Computed values

Compound & Space group & System & Theory & Remark & net spin moment [μB per atom] & experimental value \\
\hline
CrPbTe$_{3}$ & - & two-dimensional structure & PBE & - & 0.57 & - \\
RhCo4Ag & P-6 & +1.5% biaxial strain in the (10-10) plane & RPBE & - & 1.35 & - \\
antifluorite Br$_{6}$K$_{2}$Re & - & +2.4% biaxial strain in the (001) plane, other dimensions held & PBE & not the ground state & 0.33 & - \\
NiPV & F-43m, No. 216 & +1.2% shear strain between [001] and [110] & PBEsol & - & 0.58 & - \\
Sr3ZrRhO7 & I4mm & - & r2SCAN & - & 0.10 & - \\
Co$_{3}$Pd$_{2}$RuSi$_{3}$ & Amm2, No. 38 & - & PBEsol & - & 0.23 & - \\
body-centered cubic Ir & - & - & PBE & - & 0.60 & - \\
O$_{4}$TiV & I-4m2, No. 119 & +1.2% uniaxial strain along [001] & PBE & - & 0.17 & - \\
Zr2Ni2ZnGe & Amm2 & +2% uniaxial strain along [010] & PBE & - & 0.15 & - \\
CrMoN$_{2}$ & R-3m, No. 166 & - & AM05 & not the ground state & 0.69 & - \\
SnReSe4 & P2/m, no. 10 & - & LDA (VWN) & doubtful: the run may have ended in a false, metastable or unconverged electronic or spin state & 0.06 & - \\
Cu2NiSe3 & P-6m2 & at 1.5 GPa & HSE06 & doubtful & 0.25 & - \\
As$_{2}$BaCo$_{2}$ & I4/mmm, No. 139 & +4.5% biaxial strain in the (001) plane & PBEsol & - & 0.22 & - \\
Co$_{3}$FePd$_{2}$ & P3m1, No. 156 & - & PBEsol & doubtful & 1.37 & - \\
VRe7GeSi13 & Cm & - & PBE & - & 0.03 & - \\
HfO$_{6}$RuSr$_{2}$ & P4/mmm, No. 123 & -3% biaxial strain in the (110) plane & PBE & - & 0.08 & - \\
FeLaNi$_{4}$ & P-6m2, No. 187 & - & RPBE & - & 0.63 & - \\
Mg$_{2}$O$_{9}$P$_{2}$V & I4cm, No. 108 & - & PBE+U & - & 0.07 & - \\
FeCoNiPt & P4/mmm & - & PBEsol & - & 1.38 & FeCoNiPt (alloy, Fm-3m): saturation moment per atom = 1.452 μB (50 K, isothermal magnetization) \\
CoPt & Pm-3m, No. 221 & on the lattice of CoTi & SCAN & - & 1.19 & unstrained CoPt (CuAu type, P4/mmm): saturation moment per atom = 1 μB (0 K, ordered state) \\
CoFe$_{3}$NiPt & P4mm, No. 99 & - & PBEsol & - & 1.84 & - \\
Fe$_{9}$Pd$_{2}$Pt & Cmmm, No. 65 & - & PBEsol & - & 2.06 & - \\
CoP$_{2}$S$_{6}$V & C2, No. 5 & - & rVV10 & - & 0.00 & - \\
lacunar spinel GaMo$_{4}$Se$_{8}$ & - & - & PBEsol & doubtful: the smearing may have much effect on the result & 0.06 & - \\